Crystal & Symmetry & lab value & Method & Result \\
\hline
GdMg$_{4}$Pd$_{3}$Ag$_{2}$ & P2/m, #10 & - & r²SCAN & maximum local magnetic moment 7.07 μB; saturation magnetisation μ_0M_s 0.00 T; absolute spin polarisation at the Fermi level 0.0 % \\
BaCrAs$_{2}$ & Imm2, #44 & - & PBE & magnetic moment 0.00 Bohr magnetons per atom \\
Sc$_{2}$ZnIn & Fm$\bar{3}$m, #225 & - & r²SCAN & formation enthalpy -0.46 eV atom⁻¹ \\
Li$_{3}$Hg & Fm$\bar{3}$m, #225 & volume 17.65 Å³/atom (diffraction) & r²SCAN & atomic volume 17.2 Å³ per atom \\